First-principles data

Within LDA, monoclinic Li2GeSe3 [Cc, No. 9] (remark: doubtful: it includes the strain energy of another functional's geometry) is found to have a formation energy of -0.76 eV per atom.

Within r2SCAN+D3(BJ), C4H6N4O4 [R-3] (at 2 GPa) (remark: doubtful: two programs disagree under rVV10) is found to have a lattice constant c of 5.974 Å. In experiments on C4H6N4O4 (R-3) at ambient pressure, a = 23.093, c = 6.603 Å (293 K, diffraction).

Within r²SCAN, Ga4Bi3N [Pm-3m] is found to have a volume of 23.0 Å³ per atom.

tetragonal PbO2 [I4_1/amd, No. 141] (+2% equibiaxial strain in (100)) was studied in r²SCAN, where its volume equals 16.4 Å³ per atom. In experiments on unstrained PbO2 (P42/mnm), the volume is 13.87 Å³/atom (diffraction).

tetragonal RuPt6Ni [P4/mmm, No. 123] (in the RuIr6Ni lattice) was studied in LDA (VWN) (remark: doubtful), where its magnetic moment equals 0.00 μB per atom.

monoclinic InSeO3Cl [P2_1/m, No. 11] was studied in PBEsol (remark: doubtful), where its hole mass (harmonic mean over directions) equals 3.644 m_e.

Cr2GaC MAX phase (-3% equibiaxial strain in (0001)) was studied in r²SCAN, where its computed band gap equals 0.00 eV. In experiments on unstrained Cr2GaC (Cr2AlC type, P63/mmc), the band gap is 0 eV (a metal, no gap).

Within vdW-DF-cx, Hf3Pt2NiSi3 [Imm2] (remark: doubtful: it includes the strain energy of another functional's geometry) is found to have a formation energy of -0.92 eV per atom.